Calculations on monoclinic Cs$_2$K$_3$NaH$_4$F$_2$ (C2) (+0.5% biaxial strain in the (001) plane) with DFT (LDA) yield a calculated smallest direct gap of 2.825 eV.

With DFT-PBEsol, we obtain for orthorhombic ZnSiN$_2$ (+3.6% shear strain between [001] and [100]) a lowest optical phonon at the zone centre (negative if imaginary) of 140.8 cm⁻¹, a mean electronic relative permittivity of 5.208 and a long-wavelength refractive index (mean over directions) of 2.282. Experiment gives ZnSiN2 (Pna21) a refractive index of 2.18 (film, at 676.4 nm, in the basal plane, TM guided mode, assumed to be n_y).

Calculations on orthorhombic Ga$_3$Al$_2$AsBi$_4$ (Imm2) (on the lattice of Ga3Al2AsSb4) with DFT-r2SCAN yield a mean distance to the nearest neighbour of 2.605 Å and a mean distance from the Bi site to its 4 nearest neighbours of 2.658 Å.

Calculations on orthorhombic Ti$_2$TaMo$_3$ (Cmm2) with DFT-r2SCAN yield a resistivity at 300 K of 31 μΩ cm.

With r2SCAN+rVV10, we obtain for tetragonal Mg$_2$Rh$_4$ZnSi (P4/mmm) (remark: doubtful: it includes the strain energy of another functional's geometry) a formation energy of -0.7 eV per atom.

With DFT-r2SCAN, we obtain for rhombohedral Ti$_2$Pt$_2$PbSi (R3m) a mean electron effective mass of 1.78 electron masses.

Calculations on tetragonal Co$_2$HfSi$_2$ (I4/mmm) (+2% biaxial strain in the (110) plane) with DFT-PBEsol yield a density of states within about 0.2 eV of the Fermi level of 0.511 states/eV per atom, an energy relative to the unstrained cell of 13.49 meV/atom and a mean in-plane stress, positive in tension of 8.122 GPa.

With GW (G0W0 from r2SCAN), we obtain for CsSnH (Ama2) (+1.5% shear strain between [010] and [100]) a calculated band gap of 1.5 eV.

Calculations on orthorhombic BaSrAl$_4$S$_4$Se$_4$ (C222) (at 2 GPa) with DD-RSH-CAM yield a calculated band gap of 5.1 eV.

With DFT-PBEsol, we obtain for trigonal TlCdRhF$_6$ (P312) a mean electron effective mass of 1.54 electron masses.

Calculations on ZnGeO$_3$ ilmenite (+2.4% biaxial strain in the (0001) plane, other dimensions held) with DFT-HSE06 yield a calculated band gap of 3.9 eV.

Calculations on orthorhombic SiZr$_2$TiO$_8$ (Cmm2) with DFT-PBEsol yield a hole mass (harmonic mean over directions) of 2.338 m_e.

Calculations on tetragonal MgIn$_2$Se$_4$ (I$\bar{4}$) with DFT-HSE06 yield a calculated band gap of 2.3 eV.

Calculations on cubic Cu$_2$P (Fm$\bar{3}$m) with DFT-PBEsol (remark: without LO-TO splitting) yield a highest zone-center phonon frequency of 293 cm⁻¹.

With DFT-PBEsol, we obtain for orthorhombic TaMoSi$_2$ (Pmm2) a density of 9.214 g/cm³, a mean distance to the nearest neighbour of 2.568 Å, a lattice constant a of 2.987 Å, a lattice constant b of 3.844 Å, a lattice constant c of 5.228 Å and a mean distance from the Ta site to its 12 nearest neighbours of 2.813 Å.

Calculations on Ba2FeO2F2 (I4/mmm) with DFT-PBEsol yield a density of states within about 0.2 eV of the Fermi level of 0.337 states/eV per atom, a spin polarisation near the Fermi level of -75.61 %, a shear modulus (Hill average) of 39.62 GPa, a Young's modulus (Hill average) of 101.9 GPa, an elastic constant C11 of 110.5 GPa and an elastic constant C12 of 51.72 GPa.

With DFT-r2SCAN, we obtain for orthorhombic Ti$_4$N$_3$ (Cmmm) a density of states within about 0.2 eV of the Fermi level of 0.500 states/eV per atom.

With Tersoff (force field), we obtain for BeO (P42/mnm) (+4.5% uniaxial strain along [100], other dimensions held) an energy relative to the unstrained cell of 18.64 meV/atom and a uniaxial stress, positive in tension of 15.87 GPa.

Calculations on tetragonal Al$_5$As$_4$Sb (I$\bar{4}$) (+1.6% uniaxial strain along [001]) with WC yield a calculated smallest direct gap of 1.561 eV.

Calculations on orthorhombic Ca$_6$Cu$_2$AuBi$_3$ (Immm) with DFT-PBEsol yield a formation energy of -0.6 eV per atom.

Calculations on trigonal Y$_3$ScC$_2$Te$_2$ (P3m1) with DFT-HSE06 (remark: doubtful: it includes the strain energy of another functional's geometry) yield a formation energy of -1.1 eV per atom.

With PET-MAD-S 1.6+D3(BJ) (machine-learned potential), we obtain for cubic Ag$_3$TaSe$_4$ (P$\bar{4}$3m) a shear modulus (Hill average) of 9.09 GPa, a Young's modulus (Hill average) of 23.90 GPa, an elastic constant C11 of 46.53 GPa, an elastic constant C12 of 8.98 GPa, an elastic constant C44 of 5.33 GPa and a Poisson's ratio (Hill average) of 0.315.

Calculations on MgSiP2 (Cm) with DFT-r2SCAN yield a formation energy of -0.5 eV per atom.

Calculations on monoclinic Hf$_2$Sn$_2$Se$_3$S$_5$ (Cm) with rVV10 yield a mean electron effective mass of 0.55 electron masses.

Calculations on monoclinic Ba$_3$Sr$_5$Sn$_{16}$ (Pm) with PET-OMAD-S (machine-learned potential) yield a formation energy of -0.5 eV per atom.

Calculations on rhombohedral CuTlO$_2$ (R$\bar{3}$m) with r2SCAN+SOC yield a density of states within about 0.2 eV of the Fermi level of 0.508 states/eV per atom.

With DFT-PBEsol, we obtain for NbO (Pm-3m) (+1% uniaxial strain along [111]) a resistivity from phonons at 300 K (in the basal plane) of 14.93 μΩ cm, a resistivity from phonons at 300 K (along c) of 15.09 μΩ cm, an electron-phonon coupling constant λ of 0.470 and an electrons' mean free path at 300 K of 9.008 nm. Experiment gives unstrained NbO (Pm-3m) a resistivity of 21 μΩ cm (295 K) and a resistivity of 20 μΩ cm (300 K, approximate, NbOx with x 0.98 to 1.02).

With DFT-PBEsol, we obtain for monoclinic KHS (P2$_1$/m) (+2.4% biaxial strain in the (001) plane) a static dielectric constant of 7.

Calculations on Ir3Rh (Pm-3m) with DFT-HSE06 yield a density of states within about 0.2 eV of the Fermi level of 0.802 states/eV per atom.

Calculations on CoAuNi (I4mm) with DFT-r2SCAN yield a density of 13.28 g/cm³, a mean distance to the nearest neighbour of 2.504 Å, a lattice constant a of 2.719 Å, a lattice constant c of 10.64 Å and a mean distance from the Co site to its 12 nearest neighbours of 2.619 Å.

Calculations on monoclinic BiSb$_3$STe$_5$ (Pm) (+1.2% uniaxial strain along [001]) with r2SCAN+D3(BJ) yield a lowest optical phonon at the zone centre (negative if imaginary) of 33.27 cm⁻¹.

Calculations on triclinic Ba$_2$YLuO$_5$ (P1) with DFT-PBEsol yield a static dielectric constant of 18.